Simulation summary

MS2 predicts that gamma-iron disilicide (+1.2% biaxial strain in the (001) plane) has a density of states N(E) averaged over approximately EF ± 0.2 eV of 0.896 states/eV per atom, a mean Fermi speed of 4.075 10⁵ m/s, a strain-induced change in total energy of 0.686 meV/atom and an average in-plane normal stress (+ tensile, − compressive) of 1.425 GPa.

MS-B86bl gives Pd3FeZn2 (P4/mmm) a density of states N(E) averaged over approximately EF ± 0.2 eV of 0.447 states/eV per atom, a spin polarisation in the vicinity of the Fermi level of -52.00 % and a maximum local spin moment of 3.257 Bohr magnetons.

LDA gives NiTe (R-3m) a density of states N(E) averaged over approximately EF ± 0.2 eV of 0.671 states/eV per atom and a mean Fermi speed of 5.100 10⁵ m/s.

r2SCAN+rVV10 gives kotulskite (palladium monotelluride) (#194) (+1.2% uniaxial strain along [1-100]) a density of states N(E) averaged over approximately EF ± 0.2 eV of 0.508 states/eV per atom, a mean Fermi speed of 5.805 10⁵ m/s, a strain-induced change in total energy of 0.498 meV/atom and a uniaxial stress (+ tensile, − compressive) of 0.659 GPa.

HSE06 gives tetragonal YZr2Rh (#99) (remark: doubtful: it relaxed to a cell whose proportions differ from the given one's by over 8%) a density of states N(E) averaged over approximately EF ± 0.2 eV of 0.496 states/eV per atom and a mean Fermi speed of 3.317 10⁵ m/s.

v2-sregTM gives orthorhombic Y2HfN (#71) (on the lattice of Sc2HfN) a density of states N(E) averaged over approximately EF ± 0.2 eV of 0.880 states/eV per atom and a mean Fermi speed of 3.177 10⁵ m/s.

r2SCAN+rVV10 predicts that Ta2Se (P4/nmm) (-0.8% uniaxial strain along [110]) has a density of states N(E) averaged over approximately EF ± 0.2 eV of 0.612 states/eV per atom.

r2SCAN gives tetragonal NbTi3C2N2 (#139) (on the lattice of HfTi3C2N2) a density of states N(E) averaged over approximately EF ± 0.2 eV of 0.353 states/eV per atom.

rev-vdW-DF2 predicts that orthorhombic MoWSi4 (#65) (on the lattice of MoWGe4) has a density of states N(E) averaged over approximately EF ± 0.2 eV of 0.168 states/eV per atom.

PBEsol predicts that hexagonal HfCuIn (#194) has a density of states N(E) averaged over approximately EF ± 0.2 eV of 0.733 states/eV per atom, an isotropic shear modulus μ (Hill approximation) of 54.34 GPa, a VRH Young's modulus of 141.9 GPa, an elastic modulus C11 of 202.5 GPa, an elastic modulus C12 of 96.67 GPa and an elastic modulus C13 of 89.96 GPa.

PBEsol predicts that rhombohedral CdLa2VO6 (#148) (on the lattice of MgLa2VO6) has a density of states N(E) averaged over approximately EF ± 0.2 eV of 0.479 states/eV per atom, a spin polarisation in the vicinity of the Fermi level of 100 % and a maximum local spin moment of 0.752 Bohr magnetons.

Experiment gives FeAl (Pm-3m) an ordered moment of 0 μB (for Fe). HSE06 predicts that orthorhombic iron monoaluminide (#74) (remark: doubtful: it relaxed to a cell whose proportions differ from the given one's by over 8%) has a density of states N(E) averaged over approximately EF ± 0.2 eV of 0.300 states/eV per atom, a spin polarisation in the vicinity of the Fermi level of -46.97 % and a maximum local spin moment of 2.848 Bohr magnetons.

PBEsol predicts that tetragonal LaAgSi (#109) has a density of states N(E) averaged over approximately EF ± 0.2 eV of 0.799 states/eV per atom.

WC predicts that tetragonal Mg2PtCu (#139) (on the lattice of Mg2PtPd) has a density of states N(E) averaged over approximately EF ± 0.2 eV of 0.343 states/eV per atom and a mean Fermi speed of 9.418 10⁵ m/s.

r2SCAN predicts that rhombohedral Ta2V3Mn (#166) (on the lattice of Zr2V3Mn) has a density of states N(E) averaged over approximately EF ± 0.2 eV of 0.443 states/eV per atom.

r2SCAN+rVV10 predicts that hexagonal Ru2N (#194) has a density of states N(E) averaged over approximately EF ± 0.2 eV of 0.899 states/eV per atom.